{"formula": "SiSn", "sg": "No. 186", "case": "(0001)-plane biaxial strain: -0.5%", "xc": "r2SCAN", "remark": "without LO-TO splitting", "top optical phonon [cm-1]": 355}
{"formula": "Ga3AlPSb3", "sg": "No. 8", "case": "(010)-plane biaxial strain: -2%", "xc": "r2SCAN", "remark": "without LO-TO splitting", "top optical phonon [cm-1]": 412}
{"formula": "SnSb2Te4", "sg": "No. 166", "xc": "rVV10", "remark": "without LO-TO splitting", "top optical phonon [cm-1]": 151, "experiment": "highest zone-centre phonon 162.4 cm⁻¹ (rhombohedral septuple-layer, single crystal, 300 K, Raman)"}
{"formula": "Zr4CN3", "sg": "No. 47", "xc": "HISS", "remark": "without LO-TO splitting", "top optical phonon [cm-1]": 607}
{"formula": "orthorhombic mercury monoxide", "case": "(001)-plane biaxial strain: +1%", "xc": "rVV10", "remark": "without LO-TO splitting", "top optical phonon [cm-1]": 537}
{"formula": "La2Pd2PBiO2", "sg": "P4mm", "case": "at 10 GPa", "xc": "r2SCAN", "remark": "without LO-TO splitting", "top optical phonon [cm-1]": 408}
{"formula": "Ba2ZnSn", "sg": "Fm-3m", "xc": "HSE06", "remark": "without LO-TO splitting", "top optical phonon [cm-1]": 94}
{"formula": "germanium(II) selenide", "sg": "No. 166", "xc": "rVV10", "remark": "without LO-TO splitting", "top optical phonon [cm-1]": 240, "experiment": "GeSe (gamma, hexagonal layered, P63mc): highest zone-centre phonon 269 cm⁻¹ (Raman spectroscopy)"}